DFT results

* B2 Ba1 C2 (I4/mcm): PBEsol+D3(BJ) ΔE<sub>f</sub> -0.3 eV per atom
* vacancy-ordered double perovskite Cs<sub>2</sub>HfI<sub>6</sub>: PET-OMat-S (machine-learned potential) volume 48 A^3/atom; vs observed: volume 43.46 Å³/atom (diffraction)